| Formula | Space group | experiment | Functional | Remark | Magnetic moment per atom [Bohr magnetons per atom] |
|---|---|---|---|---|---|
| Sr4SbI5 | Cmmm | - | r2SCAN+rVV10 | - | 0.00 |
| Mn5FeAl2 | P-4m2 | - | r2SCAN+rVV10 | - | 0.38 |
| NaLi2Be2H7 | I4/mmm | - | r2SCAN meta-GGA | - | 0.00 |
| LiCN | Pnma | - | r2SCAN meta-GGA | - | 0.00 |
| CsTiCl3 | Imm2 | - | r2SCAN+rVV10 | - | 0.00 |
| NaGd2CrS5 | Cmcm | - | DFT (PBE) | - | 1.22 |
| Ba2In6Se11 | P1 | - | r2SCAN+rVV10 | - | 0.00 |
| InAlS3 | P6_1 | - | HSEsol | - | 0.00 |
| CuSb2 | Pa-3 | - | r2SCAN meta-GGA | - | 0.00 |
| KSbSe2 | Pm | - | r2SCAN+rVV10 | - | 0.00 |
| Cs2Au3O2Cl | R-3m | - | DFT (PBE) | - | 0.00 |
| (PBrCl2)(POCl3) | P-1 | - | r2SCAN+D4 | - | 0.00 |
| ThBC8 | P-1 | - | r2SCAN+rVV10 | - | 0.00 |
| TiVN2 | R-3m | - | r2SCAN meta-GGA | - | 0.00 |
| UB3C3 | Pm-3n | - | r2SCAN meta-GGA | - | 0.43 |
| CaCO3 | Ama2 | - | DFT (PBE) | - | 0.00 |
| Ti2TaTc | P4mm | - | r2SCAN+rVV10 | - | 0.34 |
| ScTa4N5 | I4/m | - | r2SCAN meta-GGA | - | 0.00 |
| HgAuSBr | Pbcm | - | r2SCAN+rVV10 | - | 0.00 |
| BaHfTe3 | Pnma | - | HSEsol | - | 0.00 |
| ClF2 | P-1 | - | r2SCAN+rVV10 | - | 0.00 |
| demicheleite-(Br) (BiSBr) | - | - | r2SCAN+rVV10 | - | 0.00 |
| Li5SeS2 | C2/m | - | r2SCAN meta-GGA | - | 0.00 |
| Ba5Ca2Th2O11 | I4/mmm | - | r2SCAN meta-GGA | - | 0.00 |
| LiBO2 | Cc | - | r2SCAN meta-GGA | - | 0.00 |
| Li4SrBi2 | R-3m | - | r2SCAN+rVV10 | - | 0.00 |
| ZnBe2S3 | P-4m2 | - | HSE06 hybrid DFT | - | 0.00 |
| Ge5B2O7Te6 | P1 | - | DFT (PBE) | - | 0.00 |
| Nb2VGa | P4_2/mmc | - | DFT (PBE) | - | 0.26 |
| CrV3Se3S | P1 | - | r2SCAN meta-GGA | - | 0.00 |
| CoSn(BO3)2 | R-3 | saturation moment per atom = 0.213 μB (powder, in a saturating field, 1.8 K, saturation magnetization in fields up to 14 T) | r2SCAN+U | the magnetic order is undecided | 0.30 |
| CoSb2O6 | P-31m | - | r2SCAN+U | - | 0.00 |